Compound	Symmetry	Case	Theory	Remark	Result	experiment
CaMnTe2	C2/m	-2.25% uniaxial strain along [010]	SevenNet-l3i5 (machine-learned potential)	-	energy difference ΔE with respect to the unstrained lattice 2.406 meV per atom; σ (uniaxial, tension positive) -1.197 GPa	-
yttrium orthoaluminate (YAlO3)	R32, no. 155	+2.4% uniaxial deformation along [1-100], cell otherwise fixed	DFT (PBEsol)	doubtful	hole conductivity effective mass (directional harmonic mean) 1.703 m0	-
MgCdTe2	P3m1	-1.5% biaxial strain in the (0001) plane	PBE+SOC	-	electron effective mass 0.12 m0	-
Y2Sc4InN7	R3m, no. 160	-	PET-MAD-S 1.6 (machine-learned potential)	-	polycrystalline shear modulus in the Voigt-Reuss-Hill approximation 128.5 GPa; VRH Young's modulus 309.8 GPa; C11 354.5 GPa; C12 88.67 GPa; C13 80.26 GPa; C33 370.9 GPa	-
magnesium sulfide (MgS)	F-43m, no. 216	-	rVV10	doubtful: it includes the strain energy of another functional's geometry	energy relative to the rock-salt phase 0.80 meV per atom	-
WMoSe2Te2	P3m1, no. 156	+2% biaxial strain parallel to (0001), zero out-of-plane strain	rev-vdW-DF2	doubtful	energy difference ΔE with respect to the unstrained lattice 10.06 meV per atom	-
HfNbTi2O8	Cmm2, no. 35	-	r2SCAN+D3(BJ)-ATM	doubtful: it includes the strain energy of another functional's geometry	ΔEf -3.30 eV atom⁻¹	-
Mg2PtHg	P63/mmc, no. 194	-	DFT (PBEsol)	-	ρ_calc 9.523 g/cm³; average nearest-neighbor distance ⟨dNN⟩ 2.698 angstrom; lattice parameter a 4.680 angstrom; c lattice constant 8.170 angstrom; mean bond length between the Hg site and its 3 nearest neighbours 2.702 angstrom	-
LiVC2O6	R32, no. 155	-	DFT (PBE)	-	ΔEf -1.67 eV atom⁻¹	-
YTaO4	Cmmm	-	DFT (PBE)	doubtful	electron effective mass 0.91 m0	-
bismuth sulfobromide (BiSBr)	-	atomically thin sheet	DFT (PBEsol)	-	hole conductivity effective mass (directional harmonic mean) 0.812 m0	-
HfTiSi2	Pmmm, no. 47	-	DFT (PBEsol)	-	theoretical Eg 0.00 eV	-
CaAg2GeO4	I-42m, no. 121	+0.8% axial strain in the [100] direction	MACE-MPA-0 (machine-learned potential)	-	volume 16.1 Å³/atom	-
AlN	Fm-3m	at 10 GPa	LAK	-	volume 8.0 Å³/atom	AlN (P63mc) at ambient pressure: volume 10.43 Å³/atom (diffraction)
GaSc4N5	R3m, no. 160	-	DFT (PBE)	-	theoretical Eg 2.39 eV	-
YSc2InN4	P4mm, no. 99	7.5 GPa	MACE-MPA-0 (machine-learned potential)	-	volume 12.3 Å³/atom	-